According to sX-LDA, LuNbN2 (lutetium niobium nitride) (P63/mmc) has a computed band gap of 0.51 eV. At the PBEsol+DMFT level, Cr5NiTe8 (P2/m) (-0.5% biaxial strain in the (001) plane) shows a largest lasting moment of a d shell in the paramagnet of 3.432 μB and a largest instantaneous moment of a d shell of 3.656 μB. According to HSE06, AgBC4N4 (P-43m) (-1.6% uniaxial strain along [001]) has a mean electron effective mass of 2.38 electron masses. When Pt7Cu (Fm-3m) at ambient pressure is measured, the volume is 14.77 Å³/atom (diffraction). According to EAM (force field), intermetallic Pt7Cu (Fm-3m) (at 5 GPa) has a volume of 14.2 Å³ per atom. According to HSE06, AlGaSSe2 (Cc) has a computed band gap of 2.84 eV. According to PBEsol+SOC, MoRu3Si2 (molybdenum ruthenium silicide) (P4/mmm) has a density of states within about 0.2 eV of the Fermi level of 0.435 states/eV per atom. According to TASK, BaMg2P2O8 (P-3) has a mean electron effective mass of 0.56 electron masses. According to optPBE-vdW, KCO2H (Cmcm) (+1% biaxial strain in the (100) plane) has a hole mass (harmonic mean over directions) of 2.839 m_e, an energy relative to the unstrained cell of 0.078 meV/atom and a mean in-plane stress, positive in tension of 0.329 GPa. Measurements on AgGaSnSe4 (tetragonal) find a band gap of 1.7 eV. According to HSE06, AgGaSnSe4 (Imma) (remark: doubtful) has a computed band gap of 0.60 eV. According to SevenNet-0 (machine-learned potential), AlIn2Ga2N5 (aluminum indium gallium nitride) (Immm) has a lowest optical phonon at the zone centre (negative if imaginary) of -272.1 cm⁻¹. At the HSE06 level, Cs4Ge2Cl4IBr3 (Amm2) (remark: doubtful) shows an extinction coefficient at 193 nm of 0.567. At the HSE06 level, As1 Cd1 Gd1 O1 (P4/nmm) shows a net magnetic moment of 1.75 μB per atom. At the GFN1-xTB (tight binding) level, intermetallic TaPd7 (Fm-3m) (remark: without LO-TO splitting) shows a highest zone-center phonon frequency of 215 cm⁻¹. At the MACE-MPA-0 (machine-learned potential) level, SrMgLa2O5 (strontium magnesium lanthanum oxide) (Immm) shows a shear modulus (Hill average) of 40.63 GPa, a Young's modulus (Hill average) of 108.2 GPa, a Poisson's ratio (Hill average) of 0.332, a longitudinal speed of sound in a polycrystal of 5.352 km/s, a transverse speed of sound in a polycrystal of 2.686 km/s and an elastic Debye temperature of 360.6 K. According to LDA, intermetallic Sc4Ir3 (R-3m) (remark: doubtful: it includes the strain energy of another functional's geometry) has a formation energy of -0.91 eV per atom. According to rev-vdW-DF2, Hf3 S5 Te1 (P3m1) (+4.5% shear strain between [11-20] and [0001]) has a computed band gap of 0.00 eV.